Calculated properties

When Ca2Pt2Cd (space group Immm) is calculated with PBEsol, the volume is 21.7 Å³ per atom.

When monoclinic Al$_{2}$Pt$_{2}$Co$_{2}$TiTa (space group P2/m) (2 + 2 superlattice) is calculated with PBEsol, the volume is 13.9 Å³ per atom.

We ran LDA on cubic RuGe (space group Pm$\bar{3}$m) and found that its volume is 13.2 Å³ per atom.

When trigonal VCa$_{2}$O$_{3}$ (space group P$\bar{3}$m1) is calculated with HSE06 (remark: not the ground state), the volume is 12.3 Å³ per atom.

When BaNi3 (space group R-3m) is calculated with PBEsol, the volume is 18.7 Å³ per atom.

When Pd2S (space group P63/mmc) is calculated with r²SCAN+rVV10, the volume is 15.7 Å³ per atom.

We ran r2SCAN on ceria (CeO$_{2}$) and found that its volume is 13.4 Å³ per atom. As measured, CeO2 (Fm-3m) has a volume of 13.19 Å³/atom (295 K, diffraction).

When WCo4Pt (space group F-43m) is calculated with EAM (force field), the volume is 12.6 Å³ per atom.

We ran PET-OMat-S (machine-learned potential) on tetragonal MnMgSe$_{2}$ (space group P4/mmm) (1 + 1 superlattice) (remark: not the ground state) and found that its volume is 20.5 Å³ per atom.

When CoTeS (space group Pmn21) is calculated with BEEF-vdW, the volume is 18.6 Å³ per atom.

When orthorhombic Ga$_{3}$Al$_{3}$Pt$_{2}$Co$_{4}$ (space group Pmmm) (2 + 2 superlattice) is calculated with r2SCAN, the volume is 12.5 Å³ per atom.

When TaMnO2F4 (space group P4/mmm) (1 + 1 superlattice) is calculated with PET-OMat-S (machine-learned potential), the volume is 15.4 Å³ per atom.

We ran r2SCAN on monoclinic Nb$_{4}$Te$_{4}$SeS (space group P2/m) (2 + 2 superlattice) and found that its volume is 23.3 Å³ per atom.

We ran r2SCAN on cubic NiTi$_{3}$ (space group Pm$\bar{3}$n) and found that its volume is 14.9 Å³ per atom.

We ran PET-OMat-S (machine-learned potential) on hexagonal CrC (space group P6$_{3}$/mmc) and found that its volume is 8.4 Å³ per atom.

We ran PBEsol on LuScMn2Ru2Si4 (space group C222) and found that its volume is 15.2 Å³ per atom.

When monoclinic FeScSiSe (space group C2/m) (2 + 2 superlattice) is calculated with r2SCAN, the volume is 17.6 Å³ per atom.

We ran PET-OMat-S (machine-learned potential) on orthorhombic Ni$_{2}$SrGe (space group Pmmn) and found that its volume is 19.3 Å³ per atom.

We ran LDA on Zr2PdAuGa2 (space group P-3m1) (2 + 2 superlattice) and found that its volume is 16.8 Å³ per atom.

When HfIrNiSi3 (space group R3m) is calculated with PBEsol, the volume is 15.5 Å³ per atom.

We ran PBEsol on trigonal BiIn$_{4}$ (space group P$\bar{3}$m1) (remark: doubtful: differences from other cells or methods may come from unequal k-meshes, smearings or other settings) and found that its volume is 26.9 Å³ per atom.

We ran HSE06 on monoclinic Zn$_{6}$CuGaTi$_{4}$ (space group P2/m) (1 + 1 superlattice) and found that its volume is 15.0 Å³ per atom.

When orthorhombic TiRbKCl$_{5}$ (space group Pmmm) (1 + 1 superlattice) is calculated with MACE-MPA-0 (machine-learned potential), the volume is 31.1 Å³ per atom.

We ran HSE06 on post-perovskite SnCaO$_{3}$ and found that its volume is 12.2 Å³ per atom. Experiment gives SnCaO3 (Pm-3m) a volume of 10.97 Å³/atom (diffraction).

When orthorhombic CoRh$_{2}$W (space group Ama2) is calculated with SevenNet-0 (machine-learned potential), the volume is 13.7 Å³ per atom.

When tetragonal Al$_{4}$RhPd (space group P4/nmm) (2 + 2 superlattice) is calculated with r2SCAN, the volume is 16.8 Å³ per atom.

When C15 Cr$_{2}$Ta is calculated with MACE-MPA-0 (machine-learned potential), the volume is 13.9 Å³ per atom. Experimentally, Cr2Ta (P63/mmc) has a volume of 14.11 Å³/atom (diffraction).

When rhombohedral InSc$_{3}$S$_{6}$ (space group R3) is calculated with PBEsol, the volume is 21.0 Å³ per atom.

We ran optB86b-vdW on galena (PbS) (space group Fm-3m) and found that its volume is 26.3 Å³ per atom. Experiment gives it a volume of 25.86 Å³/atom (120 K, diffraction).

We ran MACE-MPA-0 (machine-learned potential) on O4PdPtZn2 (space group R-3m, #166) (1/1 superlattice) and found that its volume is 12.1 Å³ per atom.

When orthorhombic SnGeSe$_{4}$ (space group P222$_{1}$) (4 + 4 superlattice) is calculated with PBEsol, the volume is 28.6 Å³ per atom.

We ran HSE06 on Ta3W3Au2 (space group R-3) (2 + 2 superlattice) and found that its volume is 16.8 Å³ per atom.